{"compound": "Cu₁₂Ga₃Ge", "space_group": "No. 42", "system": "under biaxial strain of +0.5% in the (100) plane", "method": "PBEsol", "mean atomic volume [Å^3/atom]": 12.2}
{"compound": "MgPt₄Ni₂Pd₂", "space_group": "No. 44", "method": "HSE06", "formation enthalpy [eV atom⁻¹]": -0.41}
{"compound": "AlSe", "system": "two-dimensional structure", "method": "r2SCAN", "minimum optical phonon frequency ω_min at the Γ point (imaginary modes negative) [1/cm]": 63.74}
{"compound": "Ta2MoCo8Ni", "space_group": "P3m1", "method": "PET-OMat-S (machine-learned potential)", "polycrystalline shear modulus in the Voigt-Reuss-Hill approximation [GPa]": 85.62, "Hill-averaged Young's modulus [GPa]": 224.6, "elastic constant C11 [GPa]": 342.1, "elastic constant C12 [GPa]": 131.0, "elastic constant C13 [GPa]": 127.8, "elastic constant C33 [GPa]": 329.4}
{"compound": "NaLiSc₂S₄", "space_group": "No. 156", "method": "HSE06", "calculated minimum direct band gap [eV]": 3.452}
{"compound": "CdHfO₃", "space_group": "No. 148", "system": "at a pressure of 6 GPa", "method": "PBEsol", "calculated bandgap energy [eV]": 3.19}
{"compound": "Tl2TiFCl4", "space_group": "P4/mmm", "method": "HSE06", "magnetic moment per atom [μ_B/atom]": 0.12}
{"compound": "Hg₃Zn₄Te₇", "space_group": "No. 160", "system": "under biaxial strain of -1.5% in the (0001) plane", "method": "MACE-MPA-0 (machine-learned potential)", "mean atomic volume [Å^3/atom]": 32.1}
{"compound": "Ga2SeS", "space_group": "P2/m", "method": "PBEsol", "reciprocal of the direction-averaged inverse hole effective mass [mₑ]": 0.553}
{"compound": "K₂CuCoH₆", "space_group": "No. 164", "method": "vdW-DF3-opt1", "mean atomic volume [Å^3/atom]": 12.0}
{"compound": "wurtzite CdS", "space_group": "P63mc", "system": "+3% shear strain between [0001] and [11-20]", "method": "sX-LDA", "calculated minimum direct band gap [eV]": 1.720, "observed": "unstrained CdS (hexagonal, P63mc): band gap = 2.42 eV"}
{"compound": "AlAsSiS", "space_group": "No. 156", "system": "under biaxial strain of -0.5% in the (0001) plane", "method": "LAK", "average electron effective mass [mₑ]": 0.56}
{"compound": "Tl₂SnH₅F", "space_group": "No. 107", "method": "optPBE-vdW", "median photon energy of the optical transitions [eV]": 5.371}
{"compound": "2H delafossite AgAlO₂", "method": "WC", "remark": "doubtful", "reciprocal of the direction-averaged inverse hole effective mass [mₑ]": 3.313}
{"compound": "Sn₂PtS₆", "space_group": "No. 164", "method": "HSE06+D3(BJ)", "calculated minimum direct band gap [eV]": 2.354, "reciprocal of the direction-averaged inverse hole effective mass [mₑ]": 1.312}
{"compound": "Cu₂HfTe₃", "space_group": "No. 12", "system": "uniaxial [100] strain of -2.4%", "method": "HSE06", "cell length a [Å]": 19.89, "unit-cell parameter b [Å]": 4.108, "lattice constant c [Å]": 7.319, "density ρ [g cm⁻³]": 7.702, "mean NN distance [Å]": 2.622, "shortest bond length from Te to its first coordination sphere [Å]": 2.594, "observed": "Cu2HfTe3 (C2/m): a = 20.188, b = 4.054, c = 7.216 Å (crystal structure determination, on the paper's own axes)"}